Within PET-OMat-S (machine-learned potential), HfTaNb2N4 (space group P2/m) (at a pressure of 2.5 GPa) is found to have a volume per atom of 11.1 Å^3/atom.
Within r2SCAN+rVV10, Hf2ZrSe6 (space group P-31m) (at a pressure of 6 GPa) is found to have a volume per atom of 22.5 Å^3/atom.
PbAl7 (space group R-3m) was studied in PET-MAD-S 1.6 (machine-learned potential), where its volume per atom equals 18.4 Å^3/atom.
In3Si6N11 (space group P4bm) was studied in GFN1-xTB (tight binding), where its volume per atom equals 13.8 Å^3/atom.
α-diniobium carbide (space group Pnma) (-1.6% uniaxial deformation along [010]) was studied in DFT-PBEsol, where its volume per atom equals 13.6 Å^3/atom.
ordered InSe0.75S0.25 (space group P3m1) (P3m1 chemical order, 0% hetero-pairs) was studied in PBE+D3(BJ), where its volume per atom equals 28.2 Å^3/atom.
Within DFT-r2SCAN, shandite Ni3Pb2S2 (+1.5% isotropic strain within the (0001) plane) is found to have a volume per atom of 18.1 Å^3/atom. Experimentally, unstrained Ni3Pb2S2 (R-3m) has a volume of 17.51 Å³/atom (diffraction).
Within CHGNet 0.3.0 (machine-learned potential), rutile titanium dioxide (space group P42/mnm) (-2% uniaxial deformation along [100]) is found to have a volume per atom of 10.6 Å^3/atom. As measured, unstrained TiO2 (P42/mnm) has a volume of 10.41 Å³/atom (diffraction).
WGeSiO6 (space group P2) was studied in PET-MAD-S 1.6 (machine-learned potential), where its volume per atom equals 15.6 Å^3/atom.
Within DFT-PBE, Cu2Ag5In3 (space group Pm) (+1.5% isotropic strain within the (001) plane) is found to have a volume per atom of 19.5 Å^3/atom.
Within DFT (LDA), β-titanium is found to have a volume per atom of 15.8 Å^3/atom. When it is measured, the volume is 17.68 Å³/atom (298 K, diffraction).
Within DFT-PBE, ordered In0.375Ga0.375Al0.25Sb (space group P3m1) is found to have a volume per atom of 32.5 Å^3/atom.
perovskite-type Mn4C (-2% isotropic strain within the (111) plane) was studied in SevenNet-l3i5 (machine-learned potential), where its volume per atom equals 10.4 Å^3/atom.
Within DFT-PBE, MnP-type nickel monosilicide (space group Pnma) (+2% isotropic strain within the (001) plane) is found to have a volume per atom of 12.5 Å^3/atom. Measurements on unstrained NiSi (Pnma) find a volume of 12.15 Å³/atom (diffraction).
Within PET-MAD-S 1.6 (machine-learned potential), Ca3SiGe5 (space group R3) (-2.4% isotropic strain within the (0001) plane) is found to have a volume per atom of 22.1 Å^3/atom.
Within DFT-PBEsol, Cs2GeCl3I3 (space group R3m) is found to have a volume per atom of 36.7 Å^3/atom.
Ni4SiGe3 (space group Pm) (-2.4% biaxial strain in the (100) plane) was studied in PET-OMAD-S (machine-learned potential), where its volume per atom equals 12.5 Å^3/atom.
Within EAM (force field), Co3Cu (space group Pmmm) is found to have a volume per atom of 11.3 Å^3/atom.
In2TeP (space group Imma) (at a pressure of 2 GPa) was studied in r2SCAN+D3(BJ), where its volume per atom equals 25.3 Å^3/atom.
Within DFT-PBEsol, Chevrel-phase Mo6TlSe8 is found to have a volume per atom of 20.8 Å^3/atom.
ZnIn2GeO6 (space group P-6m2) was studied in MACE-MPA-0 (machine-learned potential), where its volume per atom equals 12.5 Å^3/atom.
Mo2GeSn (space group P-6m2) (at 4 GPa) was studied in revTPSS, where its volume per atom equals 16.5 Å^3/atom.
Within DFT-r2SCAN, CsCl-type TiRu (+3.6% isotropic strain within the (111) plane) is found to have a volume per atom of 15.0 Å^3/atom. As measured, unstrained TiRu (Pm-3m) has a volume of 14.42 Å³/atom (diffraction).
CSi7 (space group Pmm2) (at a pressure of 2 GPa) was studied in DFT-r2SCAN, where its volume per atom equals 17.0 Å^3/atom.
NbBGe2 (space group R3m) (at a pressure of 5 GPa) was studied in DFT-PBEsol, where its volume per atom equals 14.5 Å^3/atom.
Sc2GeSiO7 (space group Cm) (+1.5% isotropic strain within the (001) plane) was studied in rigid-ion Morse (force field), where its volume per atom equals 12.3 Å^3/atom.
ordered In0.5GaAl0.5O3 (space group R3) (R3 chemical order, 50% hetero-pairs) was studied in PET-OMAD-S (machine-learned potential), where its volume per atom equals 10.1 Å^3/atom.
TiMo4Cr3N8 (space group P3m1) (at a pressure of 6 GPa) was studied in MACE-MPA-0 (machine-learned potential), where its volume per atom equals 9.3 Å^3/atom.
Sc3GaN4 (space group I4/mmm) was studied in PET-MAD-S 1.6 (machine-learned potential), where its volume per atom equals 10.9 Å^3/atom.
B2 AlPd (-1.6% uniaxial deformation along [110]) was studied in DFT-PBE, where its volume per atom equals 14.6 Å^3/atom.
Within PET-OMat-S (machine-learned potential), TiNbRu2 (space group P4/mmm) is found to have a volume per atom of 15.3 Å^3/atom.
Within DFT (LDA), ordered Sn0.75Ge0.25S0.5Se1.5 (space group P-3m1) (-1.6% isotropic strain within the (0001) plane) is found to have a volume per atom of 22.8 Å^3/atom.